Calculated properties

- CrCuP2S6 (#9): DFT-PBE formation energy from the elements -0.4 eV per atom
- C3Ni2Ta5 (#139): DFT-r2SCAN formation energy from the elements -0.5 eV per atom
- Mg13Ni2Pb2 (I4/mmm), no spin: DFT-r2SCAN formation energy from the elements -0.1 eV per atom
- AuBr (#67): r2SCAN+rVV10 formation energy from the elements -0.1 eV per atom [measured: AuBr (phase not stated): formation enthalpy -3.4 kcal/mol (298 K)]
- F3HgTl (#161), without spin polarization: r2SCAN+rVV10 formation energy from the elements -1.8 eV per atom
- Cs2F6V (#139): DFT-r2SCAN formation energy from the elements -3.2 eV per atom
- Cl6Ni2Pd (#11): r2SCAN+rVV10 formation energy from the elements -1.0 eV per atom
- α-V2O5 (Pmmn): DFT-PBEsol formation energy from the elements -2.3 eV per atom [measured: formation enthalpy -1550 kJ/mol (298 K, Kubaschewski thermochemical tables)]
- Lu8Te (P-62m): DFT-r2SCAN formation energy from the elements -0.3 eV per atom
- Cs3Sb7 (#11): DFT-r2SCAN formation energy from the elements -0.4 eV per atom
- Ag2HgO2 (#72): DFT-HSE06 formation energy from the elements -0.1 eV per atom
- CoCs2H5 (#42): DFT-r2SCAN formation energy from the elements -0.1 eV per atom